We ran r²SCAN+rVV10 on SnGeSi2O8 (C2) (-0.8% uniaxial strain along [100]) and found that its hole effective mass (harmonic mean over directions) is 2.974 m_0, its energy relative to the unstrained structure is 0.170 meV atom⁻¹ and its tension-positive uniaxial stress is -0.219 GPa.
When CsBr (Fm-3m) (on the lattice of CsCl) is calculated with PBE+D3(BJ) (remark: doubtful), the hole effective mass (harmonic mean over directions) is 1.443 m_0.
We ran DFT-PBEsol on YSc2In3N6 (P3m1) (-1% biaxial strain in the (0001) plane) and found that its hole effective mass (harmonic mean over directions) is 0.428 m_0, its energy relative to the unstrained structure is 3.389 meV atom⁻¹ and its average in-plane normal stress (+ tensile, − compressive) is -4.268 GPa.
We ran DFT-PBE on orthorhombic CsPbBr3 (+2% uniaxial strain along [100], other dimensions held) and found that its hole effective mass (harmonic mean over directions) is 1.638 m_0. In experiments on unstrained CsPbBr3 (Pnma), the hole mass is 0.24 m_e (single crystal, angle-resolved photoelectron spectroscopy).
When MnBiS2Cl (C2/m) (+2% biaxial strain in the (001) plane) is calculated with BLYP+U, the hole effective mass (harmonic mean over directions) is 0.698 m_0 and the maximum local spin moment is 4.597 μ_B.
When Pb3ZrTi2O9 (Cm) is calculated with DFT-r2SCAN, the hole effective mass (harmonic mean over directions) is 0.567 m_0.
We ran DFT-r2SCAN on Cd3SSeTe (Imm2) and found that its hole effective mass (harmonic mean over directions) is 0.247 m_0.
When Ge3Si3N8 (C2) (+2% biaxial strain in the (010) plane) is calculated with DFT-PBE (remark: doubtful), the hole effective mass (harmonic mean over directions) is 1.458 m_0 and the energy relative to the unstrained structure is 8.092 meV atom⁻¹.
We ran DFT-PBEsol on Li2NbBiO6 (R3) (+1.5% biaxial strain in the (0001) plane) (remark: doubtful) and found that its hole effective mass (harmonic mean over directions) is 2.543 m_0.
We ran DFT-PBE on Pb2TiSnO6 (P4/mmm) (at 9 GPa) and found that its hole effective mass (harmonic mean over directions) is 0.476 m_0.
When Ga5Al2P2As5 (R3m) is calculated with DFT-r2SCAN, the hole effective mass (harmonic mean over directions) is 0.185 m_0.
We ran DFT-PBE on HfSi2O6 (C222) (+3.6% shear strain between [100] and [001]) (remark: doubtful) and found that its hole effective mass (harmonic mean over directions) is 1.978 m_0.
We ran DFT-r2SCAN on In4YSc3N8 (P3m1) and found that its hole effective mass (harmonic mean over directions) is 1.977 m_0.
We ran vdW-DF2 on ZrPtS4 (P2/m) (-0.75% biaxial strain in the (100) plane) and found that its hole effective mass (harmonic mean over directions) is 0.644 m_0.
When Al4PAs2Sb (Cm) is calculated with DFT-PBEsol, the hole effective mass (harmonic mean over directions) is 0.242 m_0, the shear modulus (VRH average) is 37.51 GPa, the Young's modulus (Voigt–Reuss–Hill average) is 95.32 GPa, the Poisson's ratio (Voigt–Reuss–Hill average) is 0.271 and the hardness (Vickers, empirical estimate) is 5.663 GPa.
When AlB4N5 (Cm) is calculated with rev-vdW-DF2 (remark: doubtful), the hole effective mass (harmonic mean over directions) is 1.092 m_0.
When GeSi2O6 (C222) (-1% uniaxial strain along [001]) is calculated with DFT (LDA) (remark: doubtful), the hole effective mass (harmonic mean over directions) is 2.659 m_0.
We ran r²SCAN+D3(BJ)-ATM on Hf2SnSiO8 (I-4m2) (remark: doubtful) and found that its hole effective mass (harmonic mean over directions) is 3.913 m_0.
When W2Mo2S3Se5 (Cm) is calculated with GFN1-xTB (tight binding) (remark: doubtful), the hole effective mass (harmonic mean over directions) is 1.340 m_0.
When MgZnHf2O6 (R3) is calculated with DFT-PBE (remark: doubtful), the hole effective mass (harmonic mean over directions) is 2.101 m_0.
We ran DFT-PBE on SrSnS3 (Pnma) (+3% uniaxial strain along [100]) and found that its hole effective mass (harmonic mean over directions) is 0.841 m_0.
When ScAlO3 (R3c) is calculated with DFT-PBE, the hole effective mass (harmonic mean over directions) is 1.095 m_0, the shear modulus (VRH average) is 98.36 GPa, the Young's modulus (Voigt–Reuss–Hill average) is 249.2 GPa, the elastic stiffness constant C11 is 363.3 GPa and the elastic stiffness constant C12 is 163.8 GPa. Experimentally, ScAlO3 (perovskite, Pnma) has a shear modulus of 140 GPa (isotropic aggregate).
We ran r²SCAN+rVV10 on an atomically thin sheet of VSeTe (+3% uniaxial strain along a shortest lattice vector, other dimensions held) (remark: doubtful) and found that its hole effective mass (harmonic mean over directions) is 0.859 m_0.
When TaVO5 (Pm) (on the lattice of TaNbO5) is calculated with PBEsol+U (remark: doubtful), the hole effective mass (harmonic mean over directions) is 2.517 m_0.
We ran DFT-PBE on Mg5ZnO6 (C2/m) (-2% biaxial strain in the (001) plane) and found that its hole effective mass (harmonic mean over directions) is 1.786 m_0, its energy relative to the unstrained structure is 9.180 meV atom⁻¹ and its average in-plane normal stress (+ tensile, − compressive) is -7.634 GPa.
We ran DFT-PBEsol on Ba6SiGeO10 (I-42m) (-0.5% biaxial strain in the (110) plane) (remark: doubtful) and found that its hole effective mass (harmonic mean over directions) is 1.137 m_0.
We ran DFT (LDA) on Cs2HgS2 (Pbam) (+2.4% biaxial strain in the (010) plane) (remark: doubtful) and found that its hole effective mass (harmonic mean over directions) is 1.883 m_0.
We ran PBE+D3 on Ag2CO3 (P21/m) (remark: doubtful) and found that its hole effective mass (harmonic mean over directions) is 1.143 m_0.
We ran DFT-PBEsol on β-CrPO4 (-3% biaxial strain in the (001) plane) (remark: not the ground state) and found that its hole effective mass (harmonic mean over directions) is 2.405 m_0, its maximum local spin moment is 2.794 μ_B, its energy relative to the unstrained structure is 18.11 meV atom⁻¹ and its average in-plane normal stress (+ tensile, − compressive) is -9.216 GPa. Measurements on unstrained CrPO4 (Cmcm) find an ordered moment of 2.55 μB (for Cr, 5 K, powder neutron diffraction).
When ordered Zr0.25Ti0.75O2 (C222) (-3% uniaxial strain along [001]) is calculated with DFT-PBEsol (remark: doubtful), the hole effective mass (harmonic mean over directions) is 2.489 m_0.
We ran DFT-PBE on an atomically thin sheet of V2O5 (-1.2% uniaxial strain along a shortest lattice vector) (remark: doubtful) and found that its hole effective mass (harmonic mean over directions) is 3.801 m_0.
When cubic perovskite PbZrO3 is calculated with PW91 (remark: doubtful), the hole effective mass (harmonic mean over directions) is 1.447 m_0.